First-principles data

Within EAM (force field), MoCo in R-3m, #166 (biaxial ε_∥ = +0.75%, (0001) plane) is found to have an atomic volume of 14.2 Å^3/atom.
Within MACE-MPA-0 (machine-learned potential), Na2PO8Cl in P3 (-1.5% uniaxial strain along [0001]) is found to have an atomic volume of 24.7 Å^3/atom.
Mg5Zn2O7 in R-3m (-1.5% uniaxial strain along [11-20]) was studied in rigid-ion Morse (force field), where its atomic volume equals 9.3 Å^3/atom.
tetragonal BaTiO3 in P4mm (-1.5% biaxial strain in the (100) plane) was studied in rigid-ion Morse (force field) (remark: doubtful), where its atomic volume equals 12.7 Å^3/atom. In the lab, unstrained BaTiO3 (P4mm) shows a volume of 12.85 Å³/atom (diffraction).